First-principles data

PBE predicts that CdSe2Zn (space group P3m1, No. 156) (remark: doubtful: it includes the strain energy of another functional's geometry) has a formation enthalpy of -0.55 eV/atom.
r²SCAN gives fcc scandium a volume of 25.2 Å³ per atom. As measured, it has a volume of 23.41 Å³/atom (diffraction).
PBEsol+D3(BJ) predicts that the (0001) surface plane of alpha-aluminium oxide (space group R-3c, No. 167) (8.8 Å slab) has an ionization energy of 6.66 eV.
RPBE predicts that Be3SSe3Zn (space group R3m, No. 160) has an effective mass of electrons of 0.40 mₑ.
r²SCAN gives a neutral S vacancy (site 2 of 2) in a sheet of Al4TeSeS2 (32-atom cell) (remark: doubtful) an ionization energy of 5.57 eV.
PBE gives a silver atom occupying a zinc lattice site in Mg2S3Zn (space group Immm, No. 71) (1-in-5 replacement) a calculated largest E_g near the Fermi energy of 1.113 eV and a calculated highest occupied to lowest unoccupied eigenvalue gap of 0.000 eV.
PBE predicts that AlCu2GaSe4 (space group I-4, No. 82) has a D_calc of 4.993 g cm⁻³, a mean nearest-neighbour distance of 2.438 Å, an a-axis lattice constant of 5.660 Å, a c-axis lattice parameter of 11.21 Å, an average distance d_avg from Al to the 4 nearest atoms of 2.434 Å and an average distance d_avg from Ga to the 4 nearest atoms of 2.467 Å.
PBE+D3(BJ) gives a neutral Te interstitial in WMoTe4 (space group P-6m2) (24-atom cell) a total magnetic moment per cell of 0.056 μB and a maximum spin magnetic moment on a single atom of 0.011 μB.